First-principles data

Formula; Space group; Case; Functional; Remark; Result; measured
stannite CZTSe; -; -; PBEsol; -; "cell length a 5.672 angstrom; length of lattice vector c 11.30 angstrom"; a = 5.681, c = 11.34 Å (stannite, 300 K)
calcium hydride chloride; P63/mmc, no. 194; Se replacing Cl, 1 in 8; PBE; -; "cell length a 3.883 angstrom; length of lattice vector c 8.071 angstrom; average distance from the dopant site to its 12 nearest neighbors 3.019 angstrom; change in average atomic volume 0.635 %"; -
palladium diselenide(100) surface; Pa-3, no. 205; 6.3 Å film; PW91; doubtful: it includes the strain energy of another functional's geometry; E_surf 0.1 J m-2; -
ordered Zn0.5Hg0.5S0.5Te0.5; Pmm2, no. 25; -; r2SCAN; -; "cell length a 4.187 angstrom; unit-cell parameter b 4.284 angstrom; length of lattice vector c 6.030 angstrom"; -
zinc-blende cadmium telluride(110) surface; F-43m, no. 216; 7.0 Å film; LAK; -; IP 5.5 eV; ionisation energy = 5.8 eV ((110) face)
ordered Ga0.75Al0.25P0.75As0.25(010) surface; Cm, no. 8; 3.9 Å film; HSE06@PBE; -; theoretical lowest direct bandgap 2.770 eV; -
molybdenum diphosphide(100) surface; C2/m, no. 12; 14.7 Å film; LDA; -; workfunction 4.8 eV; -
BiSbSTe2; R3m, no. 160; -; PET-OMat-S+D3(BJ) (machine-learned potential); -; "C44 20.93 GPa; Hill-averaged Poisson ratio 0.311"; -
laffittite (AgHgAsS3); -; -; r2SCAN+D3(BJ); -; theoretical band-gap energy 1.5 eV; optical gap = 1.9 eV (at an unstated temperature)
ordered Mg0.25Cd0.25Zn0.125Hg0.375Te; Cm, no. 8; -; PBEsol; -; E_form -0.4 eV per atom; -
ordered Hf0.25Zr0.25Ti0.5O2; C222, no. 21; -; LDA; -; largest normal-mode wavenumber at the simulation cell's Brillouin-zone center 862.2 1/cm; -
NbCrN2; P3m1, no. 156; -; optB86b-vdW; -; "density of electronic states g(E) within roughly 0.4 eV on either side of the Fermi level 0.603 states/eV per atom; spin polarisation in the vicinity of the Fermi level 0.49 %; max. atomic spin moment ms 1.733 μB"; -
paratellurite (tellurium dioxide); -; neutral vacant O site, 24-atom cell, Te-rich; r2SCAN+D4; doubtful: it includes the strain energy of another functional's geometry; formation energy 1.2 eV; -
molybdenum trioxide-II; P21/m, no. 11; isolated sheet, 2 layers; rev-vdW-DF2; -; "mean NN distance 1.769 angstrom; geometric thickness (center to center of the outermost atoms) 13.48 angstrom; mean layer spacing 7.183 angstrom"; -
Mn3Ge(111) surface; Pm-3m, no. 221; 8.3 Å film; PET-OMat-S (machine-learned potential); -; E_surf 1.7 J m-2; -
zinc-blende cadmium oxide; -; neutral vacant Cd site, 32-atom cell, O-rich; PBEsol; -; formation energy 3.1 eV; -
Al5InP3As3; Cm, no. 8; -; LDA; -; theoretical band-gap energy 1.2 eV; -
lithium hexafluoroarsenate; R-3, no. 148; Sn replacing As, 1 in 4; SCAN; doubtful: it includes the strain energy of another functional's geometry; ΔE_sub 1.8 eV; -
calcium nitride hydride(10-10) surface; P-3m1, no. 164; 12.0 Å film; LDA; -; IP 2.3 eV; -
zinc-blende indium antimonide; -; Cd replacing In, 1 in 16; PET-OMat-S (machine-learned potential); -; ΔE_sub 0.3 eV; -
Ti2BC(010) surface; P21/m, no. 11; 9.1 Å film; PBEsol; -; density of electronic states g(E) within roughly 0.2 eV on either side of the Fermi level 0.513 states/eV per atom; -
yttrium hafnate(010) surface; C2/m, no. 12; 4.7 Å film; PBEsol; -; IP 5.1 eV; -
InAlPSb; R3m; Se substituting for Sb, 1 in 7; PBEsol; doubtful: it includes the strain energy of another functional's geometry; ΔE_sub -0.9 eV; -
HfTiNbN3; C2; As substituting for N (site 2 of 3), 1 in 15; PBEsol; -; density of electronic states g(E) within roughly 0.4 eV on either side of the Fermi level 0.384 states/eV per atom; -
BiPd(11-20) surface; P63/mmc, no. 194; 8.5 Å film; PBEsol; -; "mean NN distance 2.753 angstrom; film thickness (nucleus to nucleus) 6.386 angstrom; closest atom–atom distance 2.722 angstrom"; -
NbW2CN2; P3m1; -; PBE; -; "cell length a 2.925 angstrom; length of lattice vector c 8.625 angstrom"; -
GeSi2N4; P21/m, no. 11; Ga replacing Si (site 2 of 2), 1 in 8; AM05; doubtful: the moment doesn't fit the electron count, so bands are partly filled on this k-mesh; "net spin magnetic moment per cell 0.666 μB; max. atomic spin moment ms 0.229 μB"; -
MoSi7C8; R3m, no. 160; N replacing C (site 1 of 8), 12.5% N; GFN1-xTB (tight binding); -; density of electronic states g(E) within roughly 0.4 eV on either side of the Fermi level 0.199 states/eV per atom; -
Ni2In3(0001) surface; P-3m1, no. 164; 5.3 Å film; LDA; -; workfunction 4.6 eV; -
ReFe3; P63/mmc, no. 194; Cd replacing Re, 16.7% Cd; PBEsol; -; "density of electronic states g(E) within roughly 0.4 eV on either side of the Fermi level 1.200 states/eV per atom; spin polarisation in the vicinity of the Fermi level -9.02 %; net spin magnetic moment per cell 6.765 μB; max. atomic spin moment ms 0.687 μB"; -
ordered AlAs0.5Sb0.5; P3m1, no. 156; -; HSE06@PBE; -; theoretical band-gap energy 0.9 eV; -
rosiaite-type calcium metaantimonate(11-20) surface; -; 5.3 Å film; PBE+D3; -; theoretical lowest direct bandgap 1.872 eV; -